At the RPA@r²SCAN level, V2RuPt (Cmmm) shows a formation energy of -0.4 eV per atom.
At the rev-vdW-DF2 level, Re$_{3}$Se$_{6}$TaTe$_{2}$ (No. 187) shows a density of states within about 0.4 eV of the Fermi energy of 0.827 states/eV per atom, a DOS spin polarization near E$_{F}$ of 1.24 % and a largest atomic spin magnetic moment of 0.082 μ_B.
According to GGA-PBEsol, ordered Mg$_{0.5}$Cd$_{0.5}$ (No. 166) has a calculated density of 5.338 g/cm³, a mean distance to the closest neighbouring atom of 3.015 angstrom, a lattice parameter a of 3.214 angstrom, a lattice constant c of 14.26 angstrom and a shortest interatomic distance involving Cd of 3.015 angstrom.
According to Vashishta (force field), coesite (silicon(IV) oxide) (No. 15) (+2% biaxial strain in the (100) plane) has a volume per atom of 12 Å^3/atom. In the lab, unstrained SiO2 (C2/c) shows a volume of 11.38 Å³/atom (diffraction).
At the optPBE-vdW level, Nb$_{2}$Pd (No. 129) shows a volume per atom of 17 Å^3/atom.
According to GGA-PBEsol, NiPt$_{3}$ (No. 123) (-0.8% uniaxial strain along [001]) has a volume per atom of 14 Å^3/atom.
According to PBEsol+U, Bi$_{2}$MgO$_{6}$ (No. 162) has a calculated energy band gap of 0.3 eV. In experiments on Bi2MgO6 (P42/mnm), the optical gap is 1.8 eV (diffuse reflectance).
At the CHGNet 0.3.0 (machine-learned potential) level, cubic perovskite NbO$_{3}$Sr (No. 221) (+0.8% biaxial strain in the (111) plane) shows an E(ε) − E(0) of 0.821 meV/atom and a mean in-plane stress σ$_{∥}$ (positive = tensile) of 1.220 GPa.